DFT results

Formula  Space group  System  Method  Cell volume per atom [A^3/atom]  observed
AgRh2Ru  P3m1  -  MACE-MPA-0 (machine-learned potential)  14.9  -
In4NP3  Cm  -  SOGGA  22.3  -
InCsTe2  C2  -  r2SCAN  52.4  InCsTe2 (C2/c): volume 42.56 Å³/atom (293 K, diffraction)
SrSiP  P4/nmm  -  HSE06  25.3  -
RhNaSe2  R3m  -  r2SCAN  20.6  -
BiMg2K3O6  C2/m  -  SevenNet-l3i5 (machine-learned potential)  14.3  -
TlNa2PO4  I-42m  -  PBEsol  14.4  -
Nb  Fddd  ε_biax = +0.75% in the (010) plane  HSE06  18.3  unstrained Nb (Im-3m): volume 18.56 Å³/atom (diffraction)
LaIrSi3  I4mm  -  HSE06  17.9  volume 18.04 Å³/atom (diffraction)
ordered CaS0.5Te0.5  P4/mmm  -  r²SCAN+rVV10  27.8  -
YGe3  Cmcm  +2.4% biaxial strain in the (010) plane  MACE-MPA-0 (machine-learned potential)  21.8  -
NaSbSe3  C2/m  -  PBEsol  28.2  -
Sn2Si3C3  Pm  ε_biax = +1% in the (100) plane  PET-MAD-S 1.6 (machine-learned potential)  16.0  -
NbTaHf  I4mm  -  HSE06  19.6  -
BaSrNH  R3m  -  r2SCAN  21.8  -
ordered RhAsSe0.75S0.25  Cm  -  HSE06  17.6  -